Simulation summary

Q: What does DFT (r2SCAN) give for PbSnTe2 (space group R-3m, No. 166)?
A: The D_calc is 7.17 g/cm³ and the E_coh is 3.03 eV atom⁻¹.

Q: What does DFT (r2SCAN) give for WNi3 (space group Pmmn, No. 59)?
A: The D_calc is 12.91 g/cm³, the ΔE vs. competing phases is -10 meV/atom, the E_coh is 5.55 eV atom⁻¹ and the Fermi-level density of states is 0.63 per eV per atom.

Task: estimate the DFT-PBE result for ReNi4Ir3 (space group P-4m2, No. 115).
Answer: cell volume per atom 12.7 Å³ per atom

Q: What does r2SCAN+U give for SrCrO4 (space group P6222)?
A: The net spin moment is 0.00 μB per atom.

Q: What does r2SCAN+U give for monoclinic sodium cobalt orthosilicate?
A: The D_calc is 3.24 g/cm³ and the ΔE vs. competing phases is -12 meV/atom.

Q: What does DFT (r2SCAN) give for MgMn2CrN4 (space group Pmn2_1, No. 31)?
A: The cell volume per atom is 11.7 Å³ per atom.

Q: What does r2SCAN+rVV10 give for CsAuS (space group Cmcm, No. 63)?
A: The D_calc is 6.21 g/cm³, the ΔE vs. competing phases is -37 meV/atom and the E_coh is 3.45 eV atom⁻¹.

Q: What does r2SCAN+U give for Cs2NiPdCl6 (space group Fm-3m)?
A: The maximum magnetic moment on an individual atom is 1.57 Bohr magnetons and the magnetization is 0.00 T.

Task: estimate the hybrid DFT (HSE06) result for Rb2LiVO4 (space group Cmc21).
Answer: calculated lowest direct bandgap 5.68 eV

Q: What does DFT (r2SCAN) give for K2FeAs2 (space group Ibam, No. 72)?
A: The D_calc is 3.26 g/cm³, the E_coh is 2.86 eV atom⁻¹ and the Fermi-level density of states is 0.461 per eV per atom.

Q: What does r2SCAN+U give for Tm2CoPa4O14 (space group C2/m, No. 12)?
A: The G-modulus is 76 GPa and the Young's modulus is 204 GPa.

Q: What does DFT (r2SCAN) give for potassium bismuth disulfide (space group Fd-3m, No. 227)?
A: The cell volume per atom is 27.0 Å³ per atom.
Experimentally, KBiS2 (R-3m) has a volume of 27.18 Å³/atom (293 K, diffraction).

Q: What does DFT-PBE give for CdSbS2Br (space group C2/m, No. 12)?
A: The cell volume per atom is 26.0 Å³ per atom.
When it is measured, the volume is 24.56 Å³/atom (293 K, diffraction).

Task: estimate the r2SCAN+U result for Cs2AgMnCl6 (space group I4/mmm, No. 139).
Answer: maximum magnetic moment on an individual atom 4.17 Bohr magnetons, magnetization 0.17 T, magnitude of the spin polarisation of the Fermi-level density of states 100 % and min(E_non-FM) − EFM 48 meV per magnetic atom

Q: What does r2SCAN+rVV10 give for Cs2Mn4SnAs2 (space group I4/mmm, No. 139)?
A: The maximum magnetic moment on an individual atom is 4.10 Bohr magnetons, the magnetization is 0.00 T and the min(E_non-FM) − EFM is -262 meV per magnetic atom.

Task: estimate the DFT (r2SCAN) result for NaCa3OsO6 (space group R-3c, No. 167).
Answer: maximum magnetic moment on an individual atom 1.34 Bohr magnetons, magnetization 0.00 T and min(E_non-FM) − EFM -38 meV per magnetic atom